First-principles data

Task: estimate the PET-OMAD-S+D3(BJ) (machine-learned potential) result for Sb$_4$S$_2$Se$_3$Te (#6) (remark: without LO-TO splitting).
Answer: highest optical phonon frequency at Γ 244 1/cm

Q: What does PBEsol give for potassium scandium thallium chloride (K$_2$ScTlCl$_6$) (#146)?
A: The theoretical direct gap E$_g$,dir is 3.488 eV.

Task: estimate the evGW@r2SCAN result for C$_4$H$_4$O$_2$ (#4).
Answer: theoretical E$_g$ 7.99 eV

Task: estimate the r2SCAN+rVV10 result for C6Cl4S4 (P21/c).
Answer: enthalpy of formation 0.11 eV per atom

Task: estimate the PBEsol result for tantalum chromium tungsten nitride (Ta$_4$CrW$_3$N$_4$) (#107) (+1.5% biaxial strain in the (001) plane).
Answer: density of states within about 0.4 eV of the Fermi energy 0.316 states/eV per atom, energy relative to the unstrained structure 11.45 meV per atom and average of the two in-plane principal stresses (tension taken as positive) 10.07 GPa

Task: estimate the PET-OMat-S (machine-learned potential) result for PtCo$_3$ intermetallic (#221) (remark: without LO-TO splitting).
Answer: highest optical phonon frequency at Γ 215 1/cm

Q: What does r2SCAN give for LaCuPb intermetallic (#186)?
A: The enthalpy of formation is -0.55 eV per atom.

Task: estimate the r2SCAN result for LuIn$_2$ intermetallic (#191).
Answer: average volume per atom 24.1 Å3/atom

Q: What does PET-OMat-S (machine-learned potential) give for SnSb$_2$O$_6$ (#15)?
A: The arithmetic mean of the Voigt and Reuss shear moduli is 56.97 GPa, the E$_{VRH}$ is 141.4 GPa, the ν$_H$ is 0.241, the isotropic aggregate V$_P$ is 5.142 km/s, the polycrystalline transverse sound velocity is 3.003 km/s and the Debye temperature derived from elastic moduli is 417.6 K.

Q: What does r2SCAN give for Ru2Ni3PtAl6 (P4/mmm)?
A: The K$_0$ is 192 GPa.

Q: What does MACE-MPA-0 (machine-learned potential) give for CdWN2 (P63/mmc) (on the lattice of ZnWN2) (remark: doubtful: it relaxed to a cell whose proportions differ from the given one's by over 8%)?
A: The c$_{44}$ is 51.07 GPa, the ν$_H$ is 0.412, the isotropic aggregate V$_P$ is 6.880 km/s, the polycrystalline transverse sound velocity is 2.655 km/s and the Debye temperature derived from elastic moduli is 413.6 K.

Q: What does LDA give for Ni$_2$AgPb intermetallic (#123) (remark: doubtful: it includes the strain energy of another functional's geometry)?
A: The relative total energy (I4/mmm phase taken as zero) is 34.64 meV per atom.

Q: What does BEEF-vdW give for ZnBr2 (P-3m1)?
A: The K$_0$ is 18 GPa.

Q: What does HSE06 give for Ga$_7$As$_4$Sb$_3$ (#146)?
A: The effective mass of electrons is 0.05 mₑ.

Task: estimate the r2SCAN+D4 result for COTe (#160).
Answer: theoretical E$_g$ 3.04 eV

Task: estimate the PBEsol+DMFT result for MnFe$_4$Al$_3$ intermetallic (#123).
Answer: theoretical E$_g$ 0.00 eV

Q: What does r2SCAN give for a nanosheet of ordered HfSe$_{0.75}$Te$_{1.25}$?
A: The theoretical E$_g$ is 0.17 eV.

Q: What does HSE06 give for Ni$_2$Cu$_7$ intermetallic (#71)?
A: The density of states within about 0.2 eV of the Fermi energy is 0.360 states/eV per atom.

Q: What does HSE06+D3(BJ) give for C$_{29}$H$_{23}$OP (#9) (at 2 GPa) (remark: doubtful: the cell isn't fully relaxed; without LO-TO splitting)?
A: The highest optical phonon frequency at Γ is 3287 1/cm.

Q: What does PBEsol+DMFT give for Ir$_5$Cu intermetallic (#123)?
A: The theoretical E$_g$ is 0.00 eV.

In experiments on Cu2CdSnSe4 (I-42m), the volume is 24.26 Å³/atom (diffraction).
Q: What does rev-vdW-DF2 give for copper cadmium tin selenide (#5)?
A: The average volume per atom is 20.7 Å3/atom.

Q: What does rVV10 give for lithium thallium oxide (LiTlO) (#12)?
A: The average volume per atom is 17.1 Å3/atom.

Q: What does PBEsol+DMFT give for Fe$_5$Sn intermetallic (#164) (-3% biaxial strain in the (0001) plane)?
A: The largest paramagnetic-state d-shell local moment at long times is 2.183 μB and the instantaneous d-shell moment (maximum over sites) is 2.515 μB.

Q: What does PBEsol give for Hf$_2$MoCd intermetallic (#123)?
A: The K$_0$ is 127 GPa.

Task: estimate the DD-RSH-CAM result for C$_{10}$H$_8$Cl$_2$F$_2$N$_2$Pt (#2) (at 0.5 GPa).
Answer: theoretical E$_g$ 5.64 eV

Task: estimate the PET-MAD-S 1.6 (machine-learned potential) result for Ge4SSeTe2 (R3m, #160) (R3m ordered phase, 30% dissimilar pairs).
Answer: Debye temperature derived from elastic moduli 226.8 K

Q: What does TASK give for magnesium cobalt germanide (Mg$_2$Co$_2$Ge) (#127)?
A: The theoretical E$_g$ is 0.00 eV.

Q: What does rVV10 give for C8H28F6N2O4V2 (P-1)?
A: The magnetic moment per atom is 0.04 μB/atom.

Q: What does r2SCAN give for vanadium antimonide (V$_3$Sb) (#63)?
A: The Debye temperature derived from elastic moduli is 342.6 K.

Task: estimate the r2SCAN+SOC result for TiTaGe$_2$Si$_2$ (#22).
Answer: enthalpy of formation -0.36 eV per atom

Task: estimate the vdW-DF2 result for zirconium tin platinum selenide (ZrSn$_2$PtSe$_8$) (#10).
Answer: enthalpy of formation -0.52 eV per atom

Task: estimate the rMS-RPBEl result for W$_8$Pt intermetallic (#139).
Answer: average volume per atom 15.8 Å3/atom